Calculated properties

According to HSE06, LaScPtPdZn4 (space group Amm2) (remark: doubtful: it relaxed to a cell whose proportions differ from the given one's by over 8%) has an energy of formation of -0.67 eV/atom.

At the r2SCAN level, rhombohedral Mg2S2Te3Zn3 (space group #160) shows a hole mass (harmonic mean over directions) of 0.330 m_e.

At the MVS level, monoclinic AlHfN6Zr4 (space group #12) (-1% biaxial strain parallel to (001)) shows a density of states within about 0.4 eV of the Fermi level of 0.250 states/eV per atom.

At the r2SCAN level, tetragonal AlGaNb6 (space group #115) shows a density of 7.864 g/cm³, a mean distance to the nearest neighbour of 2.644 Å, a lattice constant a of 5.178 Å, a lattice constant c of 10.30 Å and a mean distance from the Nb site to its first shell of neighbours of 2.998 Å.

At the r2SCAN+rVV10 level, LaMnAl6 (space group P4/mmm) (spins alternating (110) planes) (remark: doubtful: it includes the strain energy of another functional's geometry) shows an energy relative to the ferromagnetic start of 144.9 meV per Mn atom.

At the HSE06+D3 level, triclinic C10H14O4Pt (space group #2) shows a theoretical smallest direct gap of 3.762 eV and a hole mass (harmonic mean over directions) of 2.244 m_e.

According to HSE06, monoclinic Cd2K2SSeTe (space group #8) (-1.5% biaxial strain parallel to (001)) has a longest distance from Se to its first shell of neighbours of 2.758 Å and a strain normal to the (001) plane of 1.336 %.

At the LDA level, rhombohedral F6KRh (space group #148) (-1% biaxial strain parallel to (10-10)) shows a net moment of 0.25 μB/atom.

At the TASK level, monoclinic Ag3NiPt2 (space group #12) shows a density of states within about 0.2 eV of the Fermi level of 0.526 states/eV per atom.

According to GW (G₀W₀@r2SCAN), cubic Cs2SnF6 (cesium hexafluorostannate) (space group #225) has a theoretical smallest direct gap of 10.14 eV.

At the LDA level, cubic hafnia (space group #225) shows a theoretical smallest direct gap of 3.639 eV. As measured, HfO2 (monoclinic, P21/c) has a smallest direct gap of 5.61 eV (powder, 300 K, diffuse reflectance).

According to PET-MAD-S 1.6 (machine-learned potential), MgCd2Te3 (space group C222) (C222 order with 27% unlike pairs) has an energy of formation of -0.65 eV/atom.

At the BEEF-vdW level, tetragonal GeO4Ti (space group #82) (-0.75% biaxial strain parallel to (001)) (remark: doubtful) shows a hole mass (harmonic mean over directions) of 3.214 m_e.

According to vdW-DF-cx, Y2Zn2Cd (space group P4/mbm) (remark: doubtful: it includes the strain energy of another functional's geometry) has an energy of formation of -0.44 eV/atom.

At the PET-OMat-S (machine-learned potential) level, CoPt7 (space group I4/mmm) shows an energy of formation of -0.05 eV/atom.

According to r2SCAN, tetragonal CoPtTi6 (space group #139) (+2% biaxial strain parallel to (001)) has a lattice constant a of 4.419 Å, a lattice constant c of 12.98 Å, a density of 7.091 g/cm³, a mean distance to the nearest neighbour of 2.708 Å, a shortest distance from Co to its first shell of neighbours of 2.677 Å and a longest distance from Co to its first shell of neighbours of 2.677 Å.

At the r2SCAN+D3(BJ) level, C2MgN2Se2 (space group P21/c) (at 4.5 GPa) shows a hole mass (harmonic mean over directions) of 0.766 m_e.

According to PET-OMat-S (machine-learned potential), Ta3Pt5 (space group Cmmm) (remark: without LO-TO splitting) has a top optical phonon of 172 cm-1.

According to MACE-MPA-0 (machine-learned potential), AlNb2Mo (space group Immm) has an energy of formation of -0.16 eV/atom.

At the HISS level, monoclinic Pt2Se3TaTe3 (space group #8) (at 2 GPa) shows a density of states within about 0.2 eV of the Fermi level of 0.378 states/eV per atom.

At the mBEEF level, orthorhombic FeMnNi2 (space group #47) shows a density of states within about 0.4 eV of the Fermi level of 0.650 states/eV per atom, a spin polarisation near the Fermi level of -37.84 % and a largest spin moment on one atom of 3.551 μB.

At the PBEsol level, orthorhombic BiSb3Ti2 (space group #42) (+1% biaxial strain parallel to (001)) shows a density of states within about 0.2 eV of the Fermi level of 0.363 states/eV per atom, an energy relative to the unstrained cell of 2.278 meV/atom and a mean in-plane stress, positive in tension of 1.784 GPa.

At the r2SCAN level, monoclinic AsCsCu (space group #12) ((100)-plane biaxial strain: -1.5%, cell clamped out of plane) shows a density of states within about 0.2 eV of the Fermi level of 0.612 states/eV per atom.

According to B1WC, triclinic Cl12ReTe2 (space group #2) (+1.2% axial strain in the [001] direction) has a largest spin moment on one atom of 2.405 μB.

According to PET-OMat-S (machine-learned potential), rhombohedral CdIn4P4S (space group #160) has an elastic constant C44 of 24.37 GPa, a Poisson's ratio (Hill average) of 0.290, a longitudinal speed of sound in a polycrystal of 4.540 km/s, a transverse speed of sound in a polycrystal of 2.469 km/s and an elastic Debye temperature of 275.3 K.

At the TPSS level, wurtzite cadmium selenide (space group #186) (+2.25% shear deformation between [11-20] and [0001]) shows a hole mass (harmonic mean over directions) of 0.225 m_e, an energy relative to the unstrained cell of 0.581 meV/atom and a shear stress of 0.280 GPa. Experiment gives unstrained CdSe (P63mc) a hole mass of 0.6 m_e (density-of-states).

At the HSE06 level, monoclinic Na2SbScSe4 (space group #10) shows a theoretical smallest direct gap of 1.859 eV.

According to r2SCAN, orthorhombic AgCu6Ni2Sn3 (space group #44) (at 20 GPa) has a lattice constant a of 3.747 Å, a lattice constant b of 3.747 Å, a lattice constant c of 21.67 Å, a density of 10.51 g/cm³, a mean distance to the nearest neighbour of 2.574 Å and a shortest distance from Ag to its first shell of neighbours of 2.650 Å.

According to PBEsol, a 2D sheet of Sb2Se3 (antimony triselenide) (remark: doubtful: it relaxed to a cell whose proportions differ from the given one's by over 8%) has a theoretical smallest direct gap of 0.790 eV.

According to r2SCAN, monoclinic AlAs2In7Sb6 (space group #6) (in the Ga7AlAs2Sb6 lattice) (remark: doubtful: the cells may differ in a second way, such as a distortion that only some of them made, so their differences needn't come from the stated change) has a theoretical band gap of 0.47 eV.

At the r2SCAN level, monoclinic B3Cr2Y2 (space group #12) shows a density of 4.872 g/cm³, a mean distance to the nearest neighbour of 2.141 Å, a lattice constant a of 10.45 Å, a lattice constant b of 3.806 Å, a lattice constant c of 5.594 Å and a β of the conventional cell of 105.6 °.

According to MACE-MPA-0 (machine-learned potential), monoclinic Ni2Se3Te (space group #6) (remark: doubtful: it includes the strain energy of another functional's geometry) has an energy relative to the R-3m order of -19.91 meV/atom.